Simulation summary

Calculations on In3AsO7 (Cmcm) with r2SCAN+rVV10 yield a V/N of 11.3 Å³/atom.

With r2SCAN+rVV10, we obtain for BiGe4Te5 (Immm) a V/N of 27.6 Å³/atom.

Calculations on mullite-type Bi2Ga4O9 with r2SCAN+rVV10 yield a V/N of 12.8 Å³/atom. Measurements on it find a volume of 12.27 Å³/atom (293 K, diffraction).

With rev-vdW-DF2, we obtain for ScSbSe3 (R3m) a V/N of 25.4 Å³/atom.

With r2SCAN, we obtain for Ba3CoNb2O9 (barium cobalt niobate) (P-3m1) a V/N of 13.7 Å³/atom.

With r2SCAN, we obtain for TcSi (P213) a V/N of 13.4 Å³/atom.

Calculations on DyAgTe2 (P-421m) with r2SCAN+rVV10 yield a V/N of 29.0 Å³/atom.

With r2SCAN, we obtain for GaAl31N32 (P-43m) a V/N of 10.5 Å³/atom.

With r2SCAN, we obtain for La2Zn5In (Cmcm) a V/N of 21.7 Å³/atom.

With r2SCAN, we obtain for LiZrPd6 (Fm-3m) a V/N of 15.3 Å³/atom.

With r2SCAN+rVV10, we obtain for Na2AgSn2 (I41/amd) a V/N of 24.3 Å³/atom.

With r2SCAN, we obtain for ZnP2 (zinc diphosphide) (P41212) a V/N of 19.7 Å³/atom. Experimentally, ZnP2 (P41212) has a volume of 19.82 Å³/atom (diffraction).

Calculations on Ti3NiAl2C (Fd-3m) with r2SCAN yield a V/N of 13.3 Å³/atom.

Calculations on BaMg12 (I4/mmm) with r2SCAN+rVV10 yield a V/N of 25.4 Å³/atom.

Calculations on orthorhombic perovskite calcium hafnate (no spin) with r2SCAN yield a V/N of 12.7 Å³/atom.

Calculations on Sr2ScNbO6 (P21/c) with r2SCAN yield a V/N of 13.1 Å³/atom.